{"formula": "Na2SrHgSb2", "sg": "Pmc21, #26", "xc": "r2SCAN+rVV10", "magnetization M [μB per atom]": 0.0}
{"formula": "CaMg4GeSi2", "sg": "P4/mmm, #123", "xc": "r2SCAN", "frequency of the highest optical mode at q = 0 neglecting LO–TO splitting [1/cm]": 432, "wavenumber of the softest optical phonon [1/cm]": 78, "frequency of Ca vibrating in phase with its periodic images [1/cm]": 115}
{"formula": "P-gold monobromide", "xc": "a calculation of effective masses (r2SCAN on HSE06+D3's structure, without spin-orbit coupling)", "electron effective mass in the lightest direction [m_e]": 0.62, "electron effective mass in the heaviest direction [m_e]": 1.18, "conduction-band density of states effective mass [m_e]": 1.04, "splitting between the lowest and next conduction bands at the conduction band minimum [eV]": 0.94, "closest approach in energy of the next band to the lowest conduction band in the vicinity of the CBM [eV]": 0.39, "avg. mh* [m_e]": 0.70}
{"formula": "K2Hg7", "sg": "P-3m1, #164", "xc": "r2SCAN", "magnetization M [μB per atom]": 0.0}
{"formula": "TlMg2SbTe4", "sg": "R-3m, #166", "xc": "HSE06", "theoretical minimum direct band gap [eV]": 0.52, "theoretical Eg (with SOC) [eV]": 0.15}
{"formula": "BaMg(O2)2", "sg": "I41/amd, #141", "xc": "r2SCAN, of the electrons alone, at long wavelengths", "index of refraction": 1.825, "birefringence magnitude": 0.001}
{"formula": "Ba3B2Se6", "sg": "R-3c, #167", "xc": "HSE06", "theoretical minimum direct band gap [eV]": 3.42}
{"formula": "BaMg3Cd2", "sg": "P6/mmm, #191", "xc": "r2SCAN", "volumetric mass density [g/cc]": 4.36, "formation energy ΔEcp relative to the most competing phases [meV per atom]": 11, "cohesive energy [eV atom⁻¹]": 1.76, "total density of states (TDOS) at EF [per eV per atom]": 0.55}
{"formula": "ordered CsIn0.5Al0.5F3", "sg": "Fm-3m, #225", "xc": "r2SCAN+rVV10", "E_f [eV atom⁻¹]": -3.2}
{"formula": "KSnN", "sg": "P63mc, #186", "xc": "optB86b-vdW", "magnetization M [μB per atom]": 0.0}
{"formula": "LiPtZnAl", "sg": "F-43m", "xc": "isotropic Eliashberg theory in PBEsol", "superconducting transition temperature from isotropic Eliashberg theory [K]": 0.1}
{"formula": "RbPH2S4", "sg": "Fdd2, #43", "xc": "r2SCAN+rVV10", "V/N [A^3/atom]": 24}
{"formula": "α-gallium oxyhydroxide", "sg": "Pnma, #62", "xc": "r2SCAN", "magnetization M [μB per atom]": 0.0}
{"formula": "CsTl(NO3)2", "sg": "P-6m2", "xc": "r2SCAN, of the electrons alone, at long wavelengths", "index of refraction": 1.584, "birefringence magnitude": 0.206}
{"formula": "AgBi6S9", "sg": "C2/m, #12", "xc": "r2SCAN+rVV10", "theoretical E_gap [eV]": 0.0}
{"formula": "LaHSe", "sg": "P63/mmc, #194", "xc": "full matrix elements in PBEsol, on HSE06's bands", "hole mobility calculated with full matrix elements [cm2/V·s]": 59}
{"formula": "AcAuSb2", "sg": "P4/nmm, #129", "xc": "r2SCAN+rVV10", "volumetric mass density [g/cc]": 9.93, "cohesive energy [eV atom⁻¹]": 4.15, "total density of states (TDOS) at EF [per eV per atom]": 0.212}
{"formula": "SrZnNBr", "sg": "Cmcm, #63", "case": "temperature: 300", "xc": "r2SCAN", "κL along the highest-κ direction at room temperature (r2SCAN, BTE) [W/mK]": 11.78, "κ_lat along the lowest-conductivity axis (T = 300 K, r²SCAN) [W/mK]": 2.39, "maximum-to-minimum directional phonon thermal conductivity ratio at room temperature from the r²SCAN functional": 4.9, "r2SCAN-BTE orientationally averaged lattice thermal conductivity at room temperature in the isotopically pure limit [W/mK]": 6.32, "r2SCAN average phonon linewidth-to-frequency ratio at room temperature [%]": 1.7, "fraction of the phonon thermal conductivity carried by interband tunneling at room temperature (r2SCAN BTE) [%]": 2}
{"formula": "Rb", "sg": "P63/mmc", "measured": "Rb (Im-3m): volume = 87.10 Å³/atom (5 K, diffraction)", "xc": "r2SCAN+rVV10", "V/N [A^3/atom]": 92}
{"formula": "LiYP2S6", "sg": "P-31c, #163", "xc": "r2SCAN+D4", "static dielectric constant κ": 8}
{"formula": "NaLaGeI6", "sg": "P312, #149", "xc": "r2SCAN with spin-orbit coupling", "conduction-band-edge spin splitting calculated with r²SCAN [meV]": 26, "r2SCAN share of the spin texture along one axis near the VBM [%]": 49, "VB-edge spin splitting Δv from r2SCAN [meV]": 52, "Rashba spin-orbit coupling strength at the top of the valence band in r2SCAN [eV Å]": 0.30, "valley splitting Δv of the valence band edge at the r²SCAN level [meV]": 0.000}
{"formula": "Ca2MgPt2", "sg": "Immm", "xc": "phonons alone in PBEsol, at 300 K", "300 K mean free path of conduction electrons [nm]": 17.4}
{"formula": "magnesium antimonate", "sg": "P-31m, #162", "xc": "a calculation of effective masses (r2SCAN on HSE06's structure, without spin-orbit coupling)", "minimum eigenvalue of the hole effective-mass tensor [m_e]": 1.61, "effective hole mass mh* along the direction of largest mass [m_e]": 12.81, "vertical energy spacing from the valence band edge to the next band below [eV]": 0.66, "smallest r²SCAN direct gap between the first and second conduction bands near the band edge [eV]": 3.37, "smallest separation ΔE_min to the next band for near-edge hole states [eV]": 0.02}
{"formula": "Cs4CaF6", "sg": "R-3c, #167", "xc": "r2SCAN", "static dielectric constant κ": 8}